First-principles data

GGA-PBEsol gives TiHfSr2O6 (P4/mmm) a volume per atom of 12.8 Å3/atom.
PBE+U gives NiCuTlO2 (Pnma) a largest single-site spin moment (m_max) of 1.360 μ_B.
DFT-LDA predicts that In2Ga3N5 (C2) (-1% uniaxial strain along [010]) has a reciprocal of the direction-averaged inverse hole effective mass of 0.204 m_0.
PET-MAD-S 1.6 (machine-learned potential) predicts that Sn2W2S6TeSe (P3m1) (remark: doubtful: it includes the strain energy of another functional's geometry) has an E_f of -0.38 eV/atom.
GGA-PBE gives Ruddlesden-Popper ZrBa2O4 a calculated density of 5.861 g/cm3, a nearest-neighbor distance averaged over all atoms of 2.280 Å, a cell parameter a of 4.229 Å, a unit-cell parameter c of 13.62 Å and an average distance from the Zr site to its 6 nearest neighbors of 2.120 Å. Experimentally, ZrBa2O4 (I4/mmm) has a = 4.205, c = 13.587 Å (diffraction).
GGA-PBEsol gives GeSi5 (C2/m) (uniaxial strain ε = -2% along [010]) a distance from Si to its farthest first-shell neighbor of 2.406 Å and a mean lateral strain ε_lat of 0.431 %.
r2SCAN meta-GGA gives InAlN2 (P3m1) a G_Hill of 77.18 GPa, an E_Hill of 200.8 GPa, a C11 of 273.8 GPa, a C12 of 111.3 GPa and a C13 of 103.6 GPa.
GGA-PBEsol gives perovskite-type RbNbO3 (Amm2) (-2.4% uniaxial strain along [001]) a cell parameter a of 4.009 Å, a unit-cell edge length b of 5.792 Å, a unit-cell parameter c of 5.681 Å, a calculated density of 5.700 g/cm3, a distance from O to its farthest first-shell neighbor of 2.012 Å and a mean lateral strain ε_lat of 0.292 %. In experiments on RbNbO3 (orthorhombic perovskite, Amm2), a = 3.994, b = 5.822, c = 5.865 Å (single crystal, 293 K, single-crystal XRD, on the paper's own axes).
DFT-LDA predicts that ReMoTe4 (P-6m2) (under 4 GPa) has an average DOS within approximately ±0.2 eV of the Fermi level of 0.622 states/eV per atom.
AM05 predicts that ScGe2TaO6 (Fm-3m) (remark: doubtful) has a reciprocal of the direction-averaged inverse hole effective mass of 1.579 m_0.
SevenNet-l3i5 (machine-learned potential) gives BiLiSe3 (R-3c) (remark: doubtful: it relaxed to a cell whose proportions differ from the given one's by over 8%) a lowest zone-center optical phonon frequency (negative if imaginary) of -125.0 cm-1.
PBE+D3(BJ) gives Te2As2S (C2/m) (+2.4% (100) biaxial strain) a cell parameter a of 13.20 Å, a unit-cell edge length b of 3.959 Å, a unit-cell parameter c of 9.871 Å, a calculated density of 5.698 g/cm3, a nearest-neighbor distance averaged over all atoms of 2.637 Å and a minimum first-shell distance around Te of 2.695 Å.
GGA-PBEsol predicts that PbSi3C2Ge2 (Cm) (-0.5% (001) biaxial strain) has a distance from Si to its farthest first-shell neighbor of 1.944 Å and a strain component in the direction normal to (001) of 0.273 %.
PET-MAD-S 1.6 (machine-learned potential) predicts that MnP-type platinum silicide (under 6 GPa) has a volume per atom of 14.6 Å3/atom. Experiment gives PtSi (Pnma) at ambient pressure a volume of 14.79 Å³/atom (diffraction).
DFT-LDA predicts that PtTaSe4 (P2/m) has an average DOS within approximately ±0.2 eV of the Fermi level of 0.517 states/eV per atom.
DFT-LDA predicts that zinc sulfide (P3m1) (remark: doubtful: it includes the strain energy of another functional's geometry) has an E_f of -0.55 eV/atom. Experiment gives ZnS (cubic, F-43m) a formation enthalpy of -205.2 kJ/mol (298 K).
GGA-PBEsol gives In2RbCsBrCl5 (Imm2) a calculated minimum vertical band gap of 1.658 eV.
GFN1-xTB (tight binding) gives AlGaInP3 (Cm) (uniaxial strain ε = -3% along [010]) a volume per atom of 22.8 Å3/atom.
GGA-PBE gives rhombohedral barium titanate (-3% (0001) biaxial strain) an elastic strain energy of 23.33 meV atom⁻¹ and a direction-averaged in-plane stress σip (positive for tension) of -9.819 GPa.
DFT-LDA predicts that a sheet of Ge2TeSe (+2% uniaxial strain along a shortest lattice vector) has an average electron effective mass of 0.12 m_0.
GGA-PBE gives In2AlBZrO6 (R3m) (remark: doubtful) an average electron effective mass of 0.83 m_0.
GGA-PBE predicts that tungsten trioxide (Pm-3m) has an E_f of -2.13 eV/atom. In experiments on it, the formation enthalpy is -843 kJ/mol (ReO3 type).
r2SCAN meta-GGA predicts that Al2Ga2CdMgO8 (Imm2) (uniaxial strain ε = -2% along [100]) has an average electron effective mass of 0.31 m_0.
optB88-vdW gives a 2D slab of tin diselenide an average electron effective mass of 0.34 m_0.
GGA-PBEsol predicts that HgPbTe2 (P4/mmm) (using the CdHgTe2 cell parameters) has a nearest-neighbor distance averaged over all atoms of 3.003 Å and an average distance from the Pb site to its 6 nearest neighbors of 3.004 Å.
MACE-MPA-0 (machine-learned potential) predicts that GaIn2YN4 (I4/mmm) has a G_Hill of 85.03 GPa, an E_Hill of 216.6 GPa, a C11 of 226.3 GPa, a C12 of 95.09 GPa, a C13 of 126.1 GPa and a C33 of 327.0 GPa.
GGA-PBEsol gives In2ScYN4 (R-3m) (uniaxial strain ε = -1.5% along [11-20]) a static k value of 43.2.
GGA-PBEsol predicts that Nb2Hf3CN4 (R-3m) (sheared by +1.8% between the [1-100] and [0001] axes) has an average DOS within approximately ±0.2 eV of the Fermi level of 0.341 states/eV per atom, an elastic strain energy of 2.462 meV atom⁻¹ and a shear stress σs of 3.917 GPa.
AM05 predicts that Au2S (Pn-3m) has a volume per atom of 24.1 Å3/atom. As measured, it has a volume of 21.09 Å³/atom (diffraction).
GGA-PBE gives NiAg2O2 (R-3m) an average DOS within approximately ±0.2 eV of the Fermi level of 0.513 states/eV per atom, a DOS spin polarization near EF of 62.60 % and a largest single-site spin moment (m_max) of 0.515 μ_B.
rev-vdW-DF2 predicts that HfMnO2Br2 (Cmm2) (remark: doubtful) has a reciprocal of the direction-averaged inverse hole effective mass of 1.655 m_0.
HSE06 hybrid DFT predicts that a 2D slab of In2PbTe4 has an ionization potential of 5.54 eV.